HfNbS4 in C2/m | LAK | mean density of states in a window of roughly ±0.2 eV centred on EF 0.408 states/eV per atom
Mg4In3Ge in P4/mmm, #123 | PET-OMat-S (machine-learned potential) | volume 22.6 Å^3/atom
PbSn2ZnS4 in Pmm2 | SevenNet-0 (machine-learned potential) | E_form -0.44 eV/atom
cubic calcium difluoride | DD-r²SCANH | calculated direct band gap 12.97 eV [measured: smallest direct gap = 12.1 eV (far-UV reflectance)]
BaCdAsF in P4/nmm, -0.75% uniaxial strain along [001] | GGA-PBEsol | calculated direct band gap 0.853 eV
Cu3Ag in Pmmn, #59 | BEEF-vdW | mean density of states in a window of roughly ±0.2 eV centred on EF 0.327 states/eV per atom
Cd3Hg2S4Se in Imm2, #44 | r²SCAN | volume 21.2 Å^3/atom
Ag4Bi3SbO4S4 in I4mm, #107 | r²SCAN | volume 17.7 Å^3/atom
SmSb2O4Cl in P4/mmm, #123 | SevenNet-l3i5 (machine-learned potential) | C44 13.64 GPa | νH 0.303 | longitudinal wave velocity of the polycrystalline aggregate 4.291 km s⁻¹ | speed of sound (shear waves, polycrystal) 2.282 km s⁻¹ | Debye temperature from elastic constants 298.7 K
Mg2TaN3 in C2/c, #15, +0.75% [010] uniaxial strain | HSE | calculated band gap 2.65 eV
C12H24N2Se2 in P-1, #2 | HSE06+D3 | calculated direct band gap 2.577 eV
In5GaAs3Sb3 in P3m1, #156 | r²SCAN | volume 30.9 Å^3/atom
NaSrSnNbO6 in F-43m, #216 | MACE-MPA-0 (machine-learned potential) | volume 13.4 Å^3/atom
Mo2AsN in Pmm2 | rSCAN | mean density of states in a window of roughly ±0.4 eV centred on EF 0.598 states/eV per atom
MgZn3Se4 in P-4m2, #115 | r²SCAN (remark: without LO-TO splitting) | maximum zone-center phonon frequency (no LO-TO splitting) 335 cm⁻¹
SrPb3V2O8 in Amm2, #38 | GGA-PBEsol | volume 13.2 Å^3/atom
TaNbFe4 in P-3m1 | GAM | net magnetization 1.50 Bohr magnetons per atom
Mn2Hf2CSi2 in I4/mmm, spins ferromagnetic | HISS | mean density of states in a window of roughly ±0.4 eV centred on EF 0.299 states/eV per atom | spin polarization near the Fermi level 15.61 % | largest local magnetic moment (spin contribution) 1.746 Bohr magnetons
NaAlGeSe4 in I-4, #82 | r²SCAN | calculated direct band gap 2.409 eV
CoCu in Pm-3m, #221, P = 10 GPa | r²SCAN | net magnetization 0.85 Bohr magnetons per atom
LaAu4In3 in P4/mmm | HSE (remark: without LO-TO splitting) | maximum zone-center phonon frequency (no LO-TO splitting) 180 cm⁻¹
anatase-type tin(IV) oxide | GGA-PBEsol | E_form -1.69 eV/atom [measured: SnO2 (rutile, P42/mnm): formation enthalpy = -138.8 kcal/mol]
MgVBr6 in R-3, +3% biaxial strain in the (0001) plane | r²SCAN | a-axis lattice constant 6.660 Å | unit cell dimension c 17.20 Å | density 4.182 g/cm^3 | mean NN distance 2.525 Å | min. Mg–1NN distance 2.695 Å | longest Mg bond length in the first coordination shell 2.695 Å
stillwellite-type calcium borophosphate | mBEEF | calculated direct band gap 6.577 eV
Na3SbO4 (trisodium antimonate) in P-43n, #218 | GGA-PBEsol | volume 15.1 Å^3/atom [measured: Na3SbO4 (P2/c): volume = 12.21 Å³/atom (diffraction)]
β-manganese monoboride | r²SCAN | volume 8.3 Å^3/atom [measured: volume = 8.58 Å³/atom (diffraction)]
Rb2K2ZnBi2 in R-3m, #166 | HSE | E_form -0.42 eV/atom
Y2ScZn6Al6 in Fmmm, #69 | GGA-PBEsol | density 4.911 g/cm^3 | mean NN distance 2.561 Å | a-axis lattice constant 5.660 Å | cell length b 10.93 Å | unit cell dimension c 16.98 Å | average of the 16 shortest interatomic distances from the Sc site 3.215 Å
Ga3B4As4Sb3 in R3m | MACE-MPA-0 (machine-learned potential) | E_form 0.17 eV/atom
LiHTe in Pmc21, +2.25% biaxial strain in the (100) plane, other dimensions held | GGA-PBEsol | harmonic mean of the directional hole effective masses 0.581 m_0 | ΔE vs. the undeformed cell 1.922 meV per atom | average in-plane normal stress (+ tensile, − compressive) 0.708 GPa
CoPd3Pt3 in R3m, #160, alternating spin-up and spin-down (0001) planes | r²SCAN | net magnetization 0.00 Bohr magnetons per atom
Ag2PtI3Br in Amm2 | r²SCAN | me* 0.37 m_0